Computed values

Compound  Space group  System  expt.  Functional  Remark  Result
rock salt tin(II) selenide  Fm$\bar{3}$m  +1% (001) biaxial strain  unstrained SnSe (Pnma): density = 6.18 g/cm³ (theoretical (fully dense) density)  DFT (PBEsol)  -  density 6.144 g/cm³; mean distance to the nearest neighbour 2.967 Å; shortest distance from Sn to its first shell of neighbours 2.967 Å; longest distance from Sn to its first shell of neighbours 3.001 Å; strain normal to the (001) plane -0.143 %
lithium arsenide  Fm$\bar{3}$m  -  -  GW (G0W0 from PBE)  -  calculated smallest direct gap 3.422 eV
antifluorite potassium telluride  -  -  volume = 45.15 Å³/atom (diffraction)  DFT (PBE)  -  volume 47 Å³ per atom
TiAsCl  P3m1  +2% biaxial strain in the (0001) plane  -  PBE+D3(BJ)  without LO-TO splitting  highest zone-center phonon 315 cm⁻¹